ordered Cd0.5Hg0.5P2 in F222, no. 22; HSE06; calculated E_gap 0.66 eV
Pd4GeSi in P4/mmm; PBEsol+DMFT; calculated E_gap 0.00 eV
BaSnN2 in I-42d; HSE06; calculated E_gap 2.61 eV
Ba2AgIrS4 in C2/m, no. 12, 1 + 1 superlattice; TM; density of electronic states g(E) within roughly 0.4 eV on either side of the Fermi level 0.781 states/eV per atom
BaCaPt4Bi2Sb2 in P21/m, no. 11, 2 + 2 superlattice; PBEsol; atomic volume 24.0 Å3/atom
MgCdHg2Se4 in Pmm2, no. 25; r2SCAN; atomic volume 28.6 Å3/atom
NaCuMnTe2 in P3m1, no. 156; BEEF-vdW; net magnetization 1.00 μB/atom
A15 V3Ga in Pm-3n; PBEsol; net magnetization 0.16 μB/atom
BaSrMgZnN in Pmm2, 2 + 2 superlattice; PBEsol; density of electronic states g(E) within roughly 0.4 eV on either side of the Fermi level 0.626 states/eV per atom
Li2AuSb in F-43m, no. 216; LAK (remark: doubtful: it includes the strain energy of another functional's geometry); E_form -0.50 eV/atom
scheelite-type CaMoO4 in I41/a; SCAN; calculated E_gap 3.71 eV [experimental value: band gap = 3.87 eV (powder, optical band gap)]
Cs2Tl2NiPdSe4 in Pmn21, no. 31, 2 + 2 superlattice; r²SCAN+rVV10 (remark: doubtful); harmonic average of the effective mass of holes over crystal directions 1.282 m_0
Mg4ZnHgAs4 in P3m1, 2 + 2 superlattice; EV93; threshold energy for strong absorption (10 per micrometer) 1.557 eV; reflectivity R(λ = 589 nm) 42.70 %; refractive index at 589 nm 4.373; k at 589 nm 1.288; refractive index at 193 nm 0.946; k at 193 nm 2.357
hcp Y in P63/mmc; LAK; density of electronic states g(E) within roughly 0.4 eV on either side of the Fermi level 1.600 states/eV per atom
CuInSeS in P-4, no. 81, 2 + 2 superlattice; PBEsol; E_form -0.46 eV/atom
ordered MnAl0.5Ga0.5 in P4/mmm, no. 123; LDA (remark: doubtful: it includes the strain energy of another functional's geometry); E_form -0.20 eV/atom